Calculated properties

At the PET-OMat-S (machine-learned potential) level, rock-salt PbTe (Fm-3m) shows a K0 of 37 GPa. Measurements on PbTe (Fm-3m) find a bulk modulus of 41.1 GPa (NaCl type, single crystal, 298 K, ultrasonic).
According to PET-OMAD-S (machine-learned potential), SnGeSi₄ (#44) has a K0 of 73 GPa.
According to PBE+D3(BJ), Li2HgI4 (P-42m) has a K0 of 16 GPa.
At the MACE-MPA-0 (machine-learned potential) level, CaGeSi (#160) shows a K0 of 65 GPa.
According to PBEsol, AlIn3P4 (P-43m) has a K0 of 72 GPa.
According to PBE, MgBe₃O₄ (#156) has a K0 of 170 GPa.
At the PET-MAD-S 1.6 (machine-learned potential) level, beta-Sn₃N₄ shows a K0 of 115 GPa. Experimentally, Sn3N4 (γ, spinel, Fd-3m) has a bulk modulus of 149 GPa (equation of state).
According to MACE-MPA-0 (machine-learned potential), MgCd2ZnSe4 (I-4) has a K0 of 44 GPa.
According to SevenNet-0 (machine-learned potential), AgCu5I6 (Pm) has a K0 of 38 GPa.
According to SevenNet-l3i5 (machine-learned potential), WMnCo2P2 (Pmn21) has a K0 of 227 GPa.
According to PBEsol, B1 CsI has a K0 of 10 GPa. Experiment gives CsI (Pm-3m) a bulk modulus of 12.6 GPa (295 K, average of room-temperature measurements in Landolt-Börnstein).
At the PET-OMat-S (machine-learned potential) level, Cu₂AgTaSe₄ (#111) shows a K0 of 30 GPa.
At the LDA level, cubic BSb shows a K0 of 109 GPa.
According to PBE, TiCuAl (#156) has a K0 of 106 GPa.
At the PET-OMAD-S (machine-learned potential) level, cubic HgTe (#216) shows a K0 of 37 GPa. Experiment gives it a bulk modulus of 45.5 GPa.
According to LDA, GeBiSbTe₄ (#160) has a K0 of 43 GPa.
According to PET-OMat-S (machine-learned potential), Ga₅AlN₆ (#146) has a K0 of 172 GPa.
According to SevenNet-0 (machine-learned potential), SnSi7C8 (R3m) has a K0 of 192 GPa.
At the GFN1-xTB (tight binding) level, ordered Sn₀.₁Si₀.₄Ge₀.₅ (#82) shows a K0 of 76 GPa.
At the PBEsol level, Ti₂AgCu (#99) shows a K0 of 139 GPa.
According to PBEsol, ordered CsBr₀.₅Cl₀.₅ (#225) has a K0 of 17 GPa.
According to PBEsol, AlGa2BP4 (P-42m) has a K0 of 99 GPa.
According to LDA, MgSnZn₄O₆ (#8) has a K0 of 130 GPa.
At the rVV10 level, ordered Sn₀.₅Ge₀.₅O₂ (#65) shows a K0 of 188 GPa.